DFT results

1. Zn5SeS4 in #156: r2SCAN+rVV10 energy of formation -0.9 eV per atom
2. Sb3AsTe3 in R-3m: r2SCAN+rVV10 energy of formation -0.1 eV per atom
3. Cs2CoF5 in #123: HSE energy of formation -2.6 eV per atom
4. Cs3(CO3)F in R-3c: r2SCAN+rVV10 energy of formation -2.2 eV per atom
5. NaMgF3 (sodium magnesium fluoride) in #221: r2SCAN+rVV10 energy of formation -3.5 eV per atom [experiment: NaMgF3 (Pnma): formation enthalpy = -1702 kJ/mol (powder, 298 K, precipitation calorimetry)]
6. TaGe in #62: r²SCAN energy of formation -0.1 eV per atom
7. Co6Sn2B in Fm-3m: r²SCAN energy of formation 0.1 eV per atom
8. NaLaTa2O7 in I-4m2: r²SCAN energy of formation -3.2 eV per atom
9. Hf2MoIn in #123: r²SCAN energy of formation -0.3 eV per atom
10. ScNbO4 (scandium niobate) in #88: r²SCAN energy of formation -3.3 eV per atom
11. Cu9Fe9S16 in #111: r²SCAN energy of formation -0.5 eV per atom
12. CaNi12B6 in R-3m: r²SCAN energy of formation -0.4 eV per atom
13. Ba3CrO6 in #12: HSE energy of formation -2.1 eV per atom
14. CsNdCdTe3 in Cmcm: r2SCAN+rVV10 energy of formation -1.3 eV per atom
15. TiV2O6 in P42/mnm: HSE energy of formation -2.8 eV per atom
16. LaPd2ZnAl in P4/nmm: r²SCAN energy of formation -0.8 eV per atom
17. Fe5CoAl6 in #65, non-spin-polarized: r²SCAN energy of formation -0.2 eV per atom
18. MgBeTe2 in #33: r²SCAN energy of formation -0.7 eV per atom
19. LaRhIn in #189: r²SCAN energy of formation -0.8 eV per atom
20. BaSc2Si3O10 in #11: r²SCAN energy of formation -3.4 eV per atom
21. AlCrSbO6 in P42nm: r²SCAN energy of formation -2.2 eV per atom
22. Cu2HgBr4 in I-42m: r2SCAN+rVV10 energy of formation -0.4 eV per atom
23. wurtzite-stannite Cu2MgSiSe4: HSE energy of formation -0.7 eV per atom
24. Tl2Hg3Te4 in #15: r2SCAN+rVV10 energy of formation -0.2 eV per atom